Computed values

| compound | space group | case | method | remark | result | expt. |
|---|---|---|---|---|---|---|
| ScGaN₂ | #166 | - | PBE | - | calculated band gap 1.5 eV | - |
| ZnSiN2 | P-6m2 | - | SevenNet-0 (machine-learned potential) | - | elastic constant C44 136.9 GPa; Poisson's ratio (Hill average) 0.381; longitudinal speed of sound in a polycrystal 7.279 km/s; transverse speed of sound in a polycrystal 3.191 km/s; elastic Debye temperature 492.7 K | - |
| KLaZr₂O₆ | #225 | - | LDA+U | - | electron effective mass 2.19 electron masses | - |
| Ta₃Si | #223 | on the lattice of V3Si | LAK | - | density of states within about 0.2 eV of the Fermi level 0.648 states/eV per atom | - |
| RuCoAl₂ | #123 | - | revPBE | without LO-TO splitting | highest zone-center phonon 368 cm⁻¹ | - |
| Cd₂SSe | #156 | -4.5% biaxial strain in the (0001) plane, other dimensions held | PBE | without LO-TO splitting | highest zone-center phonon 286 cm⁻¹ | - |
| alpha-PbF₂ | #62 | - | SevenNet-0 (machine-learned potential) | - | volume 17 Å³ per atom | volume = 15.91 Å³/atom (diffraction) |
| In₂GaSb₃ | #156 | - | PET-OMat-S+D3(BJ) (machine-learned potential) | - | lowest optical phonon at the zone centre (negative if imaginary) 25.85 cm⁻¹ | - |
| Hf₈N₅ | #115 | - | PBEsol | - | formation energy -1.6 eV per atom | - |
| MgVAsO₆ | #8 | at 4.5 GPa | PBEsol | doubtful | hole mass (harmonic mean over directions) 3.373 m_e | - |
| ScY₂AlO₆ | #146 | - | SevenNet-l3i5 (machine-learned potential) | - | elastic constant C44 70.44 GPa; Poisson's ratio (Hill average) 0.319; longitudinal speed of sound in a polycrystal 7.340 km/s; transverse speed of sound in a polycrystal 3.783 km/s; elastic Debye temperature 544.3 K | - |
| InWO3 | Pm-3m | -1.5% uniaxial strain along [001] | LAK | doubtful | density of states within about 0.2 eV of the Fermi level 0.238 states/eV per atom | - |
| rock-salt RbF | #225 | - | PBE | - | static dielectric constant 7 | static permittivity = 5.99 (4.2 K) |
| MgMnBO4 | Ccc2 | - | PBE+U | - | largest spin moment on one atom 3.840 μB | - |
| hexagonal close-packed W | - | - | PBE | - | volume 17 Å³ per atom | W (Im-3m): volume = 15.85 Å³/atom (diffraction) |
| PbSi₅N₈ | #6 | - | PBE | - | volume 12 Å³ per atom | - |
| rock-salt ScS | Fm-3m | +4.5% biaxial strain in the (111) plane | r2SCAN | - | volume 19 Å³ per atom | unstrained ScS (Fm-3m): volume = 17.23 Å³/atom (diffraction) |
| AlGa₃N₄ | #215 | on the lattice of Sc3AlN4 | PBEsol | - | lowest optical phonon at the zone centre (negative if imaginary) 171.7 cm⁻¹; birefringence (extraordinary less ordinary index) 0.000 | - |
| NiSi | #59 | -1.2% biaxial strain in the (100) plane | PET-MAD-S 1.6 (machine-learned potential) | - | lowest optical phonon at the zone centre (negative if imaginary) 185.3 cm⁻¹ | - |
| W₂Se₃S | - | atomically thin sheet, +1% biaxial strain in its plane | HSE06 | - | calculated smallest direct gap 2.128 eV | - |
| TaPI | P-6m2 | +3% shear strain between [11-20] and [1-100] | r2SCAN+D3(BJ) | - | density of states within about 0.4 eV of the Fermi level 0.541 states/eV per atom; energy relative to the unstrained cell 3.057 meV/atom; shear stress 1.375 GPa | - |
| Li₂NiW₂O₈ | #2 | -1% biaxial strain in the (010) plane | MACE-MPA-0 (machine-learned potential) | - | volume 11 Å³ per atom | unstrained Li2NiW2O8 (P-1): volume = 10.34 Å³/atom (diffraction) |
| CoZn4O5 | P3m1 | - | PBE+U | - | formation energy -1.7 eV per atom | - |
| Sb3GaO4S2 | Amm2 | at 8 GPa | PBEsol | - | volume 14 Å³ per atom | - |